WSSe, atomically thin sheet, strained +1% along both in-plane axes by PET-OMat-S (machine-learned potential) => lowest ω_opt(Γ) (< 0 if imaginary) 195.6 cm^-1
HgCd2SeTe2 (I-4m2), on the lattice of HgZn2SeTe2 by PBEsol+D3(BJ) (remark: without LO-TO splitting) => maximum zone-center phonon frequency (no LO-TO splitting) 239 cm^-1
SnSi2Ge3 (I-4m2, tetragonal) by DFT-LDA => formation energy per atom 0.1 eV atom⁻¹
LiNb2O5 (Pmmn, orthorhombic) by PBE+D3(BJ) => DOS within ~0.4 eV of EF 0.119 states/eV per atom
Cd3CTe (Pmmm) by DFT (PBE) (remark: doubtful) => unit-cell parameter b 4.362 angstrom
FeCo2MoO6 (R3, rhombohedral) by r2SCAN meta-GGA => total magnetic moment per atom 0.4 μB/atom
Mn2Co4GaGe (R-3m, rhombohedral) by r2SCAN meta-GGA (remark: doubtful: it includes the strain energy of another functional's geometry) => formation energy per atom -0.3 eV atom⁻¹
PbSnSe3, atomically thin sheet, +1.2% in-plane uniaxial strain perpendicular to the shortest lattice vector by DFT (PBE) (remark: doubtful) => E_vac − EF 5.7 eV
Au2CuInSn4 (Pmn21, orthorhombic), at 1.5 GPa by DFT (PBEsol) => average volume per atom 22 Å³ per atom
FeNiN (P4/mmm, tetragonal), (001) plane strained biaxially by +1% by DFT (PBE) => total magnetic moment per atom 0.8 μB/atom
Mn2Bi2Rh2O9 (Pbam) by r2SCAN meta-GGA => maximum site-projected spin moment 4.080 μB
HgCd2Zn2S5 (R3m, rhombohedral), +3% biaxial strain parallel to (0001), zero out-of-plane strain by DFT (PBE) => hole effective mass mh* harmonically averaged over directions 0.273 m_e, total energy per atom referenced to zero strain 14.87 meV atom⁻¹, mean in-plane normal stress in the tension-positive convention 3.361 GPa
1T-PtSe2, (0001) plane strained biaxially by -3% by PBE+D3(BJ) => unit cell dimension a 3.659 angstrom, c-axis lattice parameter 5.043 angstrom, density ρ 10.03 g/cm^3, mean distance to the closest neighbouring atom 2.504 angstrom, shortest bond length from Se to its first coordination sphere 2.504 angstrom, longest center-to-vertex distance in the Se coordination polyhedron 2.504 angstrom [expt.: unstrained PtSe2 (1T, P-3m1): a = 3.728, c = 5.081 Å; unstrained PtSe2 (P-3m1): density = 9.53 g/cm³]
MoSeTe (P-6m2, hexagonal) by r2SCAN meta-GGA (remark: doubtful: it includes the strain energy of another functional's geometry) => formation energy per atom -0.5 eV atom⁻¹
Si3CO8 (Cmmm) by revPBE+D3(BJ) (remark: doubtful: it includes the strain energy of another functional's geometry) => formation energy per atom -1.7 eV atom⁻¹
NiCoRuAl3 (P4mm, tetragonal) by DFT (PBEsol) => DOS within ~0.2 eV of EF 0.403 states/eV per atom
Zr2WTiSi4 (Pm, monoclinic), uniaxial [100] strain of -1.6% by SevenNet-l3i5 (machine-learned potential) => total energy per atom referenced to zero strain 2.922 meV atom⁻¹, stress along the uniaxial loading direction (positive for tension) -3.684 GPa
Li2MgPb (P63/mmc) by PET-OMat-S (machine-learned potential) => average volume per atom 23 Å³ per atom [expt.: Li2MgPb (Fm-3m): volume = 19.49 Å³/atom (diffraction)]
GaAlAsSb (I212121, orthorhombic) by r2SCAN meta-GGA => bulk modulus 63 GPa
Ga4PbSi (R3m), +2% uniaxial strain along [0001], other dimensions held by TPSS => DOS within ~0.2 eV of EF 0.427 states/eV per atom
In2Al3As5 (R3m, rhombohedral) by DFT (PBE) => formation energy per atom -0.4 eV atom⁻¹
RuIrSi4 (R-3m, rhombohedral), (0001) plane strained biaxially by -0.5% by DFT (PBE) => average volume per atom 15 Å³ per atom
Hg2Cd2O3Te (P4/mmm) by MACE-MPA-0 (machine-learned potential) (remark: without LO-TO splitting) => maximum zone-center phonon frequency (no LO-TO splitting) 596 cm^-1
In2GaAlP4 (I-4, tetragonal), (100) plane strained biaxially by +2% by PBE0@PBE => computed band gap Eg 2.7 eV [expt.: unstrained Al0.25Ga0.25In0.5P (alloy, F-43m): band gap = 2.25 eV (disordered alloy, at direct-indirect crossover composition)]
PtCuAsS2 (Cmc21, orthorhombic), uniaxial [010] strain of -2.4% by DFT (PBEsol) => total energy per atom referenced to zero strain 3.572 meV atom⁻¹, stress along the uniaxial loading direction (positive for tension) -2.793 GPa
HfPt2Se6 (C2/m) by HSE06@PBE => computed lowest direct band-gap energy E_dir 1.233 eV
Al2InGaO6 (R3) by MACE-MPA-0 (machine-learned potential) => average volume per atom 10 Å³ per atom
CdCl2 (Fm-3m, cubic) by DFT-LDA => average volume per atom 21 Å³ per atom [expt.: CdCl2 (R-3m): volume = 24.94 Å³/atom (diffraction)]
Na5InS4 (P21/m, monoclinic) by PBE0@PBE => computed lowest direct band-gap energy E_dir 3.717 eV
ilmenite-type ZnGeO3 (R-3, rhombohedral) by HSE06@PBE => computed lowest direct band-gap energy E_dir 4.475 eV
AuCuFe2Bi2 (P-4m2) by MACE-MPA-0 (machine-learned potential) (remark: doubtful: it relaxed to a cell whose proportions differ from the given one's by over 8%) => bulk modulus 76 GPa
diamond cubic Si by GW (G0W0 from LDA) => computed lowest direct band-gap energy E_dir 3.217 eV [expt.: smallest direct gap = 3.4 eV (diamond, approximate)]